Computed values

Q: What does GGA-PBE give for O6 Pb2 Sn1 Zr1 (R3m, #160) (-2.25% uniaxial strain along [0001])?
A: The lattice constant a is 5.919 Å, the lattice constant c is 14.34 Å, the density is 8.247 g/cm³, the mean distance to the nearest neighbour is 2.138 Å, the shortest distance from Sn to its first shell of neighbours is 2.050 Å and the longest distance from Sn to its first shell of neighbours is 2.121 Å.

Q: What does GW (G0W0 from PBE) give for CaTiO3 (P4mm) (on the lattice of PbTiO3)?
A: The calculated smallest direct gap is 4.915 eV.
Experimentally, unstrained CaTiO3 (orthorhombic perovskite, Pnma) has a smallest direct gap of 3.5 eV (Gamma-Gamma, approximate).

Q: What does GGA-PBEsol give for Ag1 Hf2 (I4/mmm, #139)?
A: The density of states within about 0.2 eV of the Fermi level is 0.409 states/eV per atom and the mean Fermi velocity is 4.822 10⁵ m/s.

Task: estimate the GLLB-SC result for In2AlGaO6 (R3).
Answer: electron effective mass 0.29 m_e

Q: What does SevenNet-l3i5 (machine-learned potential) give for BaAl2TiO6 (R32)?
A: The volume is 11.1 Å³/atom.

Task: estimate the MACE-MPA-0 (machine-learned potential) result for Co1 Pt2 Si6 (Immm, #71) (remark: without LO-TO splitting).
Answer: highest zone-center phonon 343 cm-1

Q: What does PBE+D3 give for SnZnO2 (P4mm)?
A: The electron effective mass is 0.31 m_e.

Q: What does GGA-PBEsol give for Cs3AgO (P63/mmc)?
A: The calculated band gap is 1.48 eV.

Task: estimate the GGA-PBE result for Al8 As3 P5 (Pm, #6).
Answer: volume 21.8 Å³/atom

Task: estimate the GGA-PBEsol result for Ge1 O4 Si1 (Cmmm, #65) (-1.5% uniaxial strain along [100]).
Answer: longest distance from Si to its first shell of neighbours 1.806 Å and mean transverse strain 0.208 %

Task: estimate the GGA-PBE result for Mn1 V1 Zr1 (Imma, #74).
Answer: formation energy -0.19 eV/atom

Task: estimate the r2SCAN meta-GGA result for Cu2InGaO4 (P-6m2).
Answer: calculated smallest direct gap 1.210 eV

Q: What does GGA-PBEsol give for antiperovskite Sc3AlC (Pm-3m, #221)?
A: The volume is 17.9 Å³/atom.

Q: What does PBE+D3(BJ) give for Al2 B3 Ga1 N6 (Amm2, #38)?
A: The electron effective mass is 0.48 m_e.

Task: estimate the GGA-PBE result for CdSnSi2O7 (C2).
Answer: electron effective mass 0.36 m_e

Task: estimate the GGA-PBE result for Cd1 O14 P4 V2 (P-1, #2).
Answer: formation energy -2.15 eV/atom

Task: estimate the GGA-PBE result for a sheet of TiSe2 (on the lattice of TiS2).
Answer: density of states within about 0.2 eV of the Fermi level 0.344 states/eV per atom

Q: What does r2SCAN meta-GGA give for Hf2 N5 Ti2 V1 (C2/m, #12) (-1% biaxial strain in the (001) plane)?
A: The lattice constant a is 10.10 Å, the lattice constant b is 3.045 Å, the lattice constant c is 7.555 Å, the density is 9.366 g/cm³, the mean distance to the nearest neighbour is 2.078 Å and the shortest distance from Hf to its first shell of neighbours is 2.109 Å.

Q: What does GGA-PBE give for rutile vanadium(IV) oxide (P4_2/mnm, #136) (spins alternating (101) planes)?
A: The volume is 9.9 Å³/atom.
Measurements on VO2 (P42/mnm) find a volume of 9.77 Å³/atom (diffraction).

Q: What does RPBE give for Ni3 P2 Pt3 (P-4m2, #115)?
A: The formation energy is -0.05 eV/atom.

Q: What does GGA-PBEsol give for KSr2AsCl2 (P-6m2)?
A: The formation energy is -1.69 eV/atom.

Q: What does PET-OMat-S (machine-learned potential) give for Al2 Ni1 Ru1 (P4/mmm, #123)?
A: The elastic constant C44 is 104.9 GPa, the Poisson's ratio (Hill average) is 0.261, the longitudinal speed of sound in a polycrystal is 6.596 km/s, the transverse speed of sound in a polycrystal is 3.753 km/s and the elastic Debye temperature is 530.1 K.

Q: What does rev-vdW-DF2 give for scandium orthotantalate (P2_1, #4) (+1% uniaxial strain along [100], other dimensions held)?
A: The calculated smallest direct gap is 3.206 eV.

Task: estimate the r2SCAN+D4 result for In4Se3S (P3m1).
Answer: calculated smallest direct gap 0.922 eV

Q: What does GGA-PBEsol give for B1 In1 N2 (P3m1, #156) (remark: doubtful)?
A: The static dielectric constant is 24.5.

Q: What does GGA-PBEsol give for CaZn2N2 (P2/m)?
A: The formation energy is -0.22 eV/atom.

Task: estimate the PET-OMat-S (machine-learned potential) result for Ge1 Pd2 Si1 (P2_1/m, #11).
Answer: shear modulus (Hill average) 45.31 GPa and Young's modulus (Hill average) 122.0 GPa

Q: What does GGA-PBEsol give for Al1 Cu1 Ge1 Se4 (I-4, #82) (+1% biaxial strain in the (100) plane)?
A: The lattice constant c is 10.76 Å, the density is 4.953 g/cm³, the mean distance to the nearest neighbour is 2.407 Å, the shortest distance from Ge to its first shell of neighbours is 2.402 Å, the longest distance from Ge to its first shell of neighbours is 2.405 Å and the strain normal to the (100) plane is -0.994 %.
In experiments on unstrained Al1 Cu1 Ge1 Se4 (I-4), a = 5.565, c = 10.682 Å (295 K, powder X-ray diffraction). In experiments on unstrained Al1 Cu1 Ge1 Se4 (tetragonal), the density is 4.76 g/cm³ (calculated from lattice parameters, X-ray).

Task: estimate the GGA-PBE result for Co1 Cu1 (P-6m2, #187).
Answer: Drude plasma energy (in the basal plane) 6.748 eV, Drude plasma energy (along c) 5.568 eV, resistivity times mean free path, ρλ (mean over directions) 6.627 10⁻¹⁶ Ω m², resistivity times mean free path, ρλ (in the basal plane) 5.747 10⁻¹⁶ Ω m², resistivity times mean free path, ρλ (along c) 9.551 10⁻¹⁶ Ω m² and Poisson's ratio (Hill average) 0.329

Q: What does GW (G0W0 from PBEsol) give for cubic aluminum trifluoride?
A: The calculated band gap is 12.51 eV.
Experimentally, AlF3 (R-3c) has a band gap of 11.0 eV (approximate value).

Task: estimate the GGA-PBEsol result for Ca1 O3 Zn2 (R3, #146) (at 5 GPa).
Answer: electron effective mass 0.24 m_e

Q: What does GGA-PBEsol give for Nb1 Ni2 Sc1 (Pm, #6) (-1.2% uniaxial strain along [100])?
A: The lattice constant a is 2.954 Å, the lattice constant b is 4.124 Å, the lattice constant c is 5.035 Å, the density is 7.221 g/cm³, the mean distance to the nearest neighbour is 2.593 Å and the shortest distance from Sc to its first shell of neighbours is 2.601 Å.